DFT results

| Formula | Space group | System | Functional | Formation energy [eV per atom] | experiment |
|---|---|---|---|---|---|
| HfTi2N | Cmmm | - | r²SCAN | -1.12 | - |
| LiNb2Pd | P4/nmm | - | r²SCAN | -0.20 | - |
| BaFeN2 | C2/c | - | r²SCAN | -0.54 | - |
| CuMg4O5 | C2/m | - | r²SCAN+U+rVV10 | -2.56 | - |
| Fe4CoNi | P3m1 | - | r²SCAN | -0.10 | - |
| ScZrN2 | P4_2/mmc | - | r²SCAN | -2.10 | - |
| CaYSi4 | P6/mmm | - | GGA-PBEsol | -0.49 | - |
| ordered Sn0.5Ge0.5Se | R3m | - | r²SCAN | -0.31 | - |
| La2AlI3 | P-3m1 | - | r²SCAN | -1.37 | - |
| VCo | Pmma | NM calculation | r²SCAN | 0.00 | - |
| NaBa2GaSe4 | Pnma | - | r²SCAN | -1.67 | - |
| Ta3Mo3N4 | Amm2 | - | GGA-PBEsol | -0.89 | - |
| Cs4MgZn5Te8 | P-42m | - | r²SCAN | -0.91 | - |
| Mg2TaN3 | Cmc2_1 | - | r²SCAN | -1.28 | - |
| MgMnTeO6 | P312 | - | r²SCAN+U | -1.88 | - |
| Na3TaNb2O6 | P6_3/mmc | - | r²SCAN | -2.46 | - |
| ZnSi2Te | I-42d | - | HSE06+D3 | 0.40 | - |
| MgCdZnAs2 | I4_1/acd | - | r²SCAN+rVV10 | -0.37 | - |
| copper aluminium disulphide | Pna2_1 | - | r²SCAN | -0.97 | - |
| NiCu5Zn2 | I4/mmm | - | r²SCAN | -0.09 | - |
| Fe5O4S | P6_3/mmc | - | r²SCAN | -1.01 | - |
| tungsten sulfide selenide | Pm | - | r²SCAN+rVV10 | -0.76 | - |
| BiCd(OH)Te2·5H2O | Cm | - | optB86b-vdW | -0.88 | - |
| MgIn2Te4 | R-3m | - | HSE06+D3 | -0.55 | - |
| Li7Nb7WO24 | R3 | - | r²SCANh | -2.71 | - |
| Sb2SeS2 | Pnma | - | r²SCAN+rVV10 | -0.30 | - |
| Ag2Ni2(TeO3)3 | R3 | - | r²SCAN+U | -0.93 | - |
| AgGa2AsS2 | I-4m2 | - | r²SCAN | -0.53 | - |
| Li3CuH4 | I-42m | - | HSE | -0.32 | - |
| BiMg2Sc3S8 | R-3m | - | r²SCAN | -1.72 | - |
| PtGa | P6_3/mmc | - | r²SCAN | -0.71 | PtGa (P213): formation enthalpy -114.6 kJ/mol, or -0.5939 eV/atom (298 K, direct synthesis calorimetry) |
| lead pyrotantalate | Cmc2_1 | - | r²SCAN | -2.49 | - |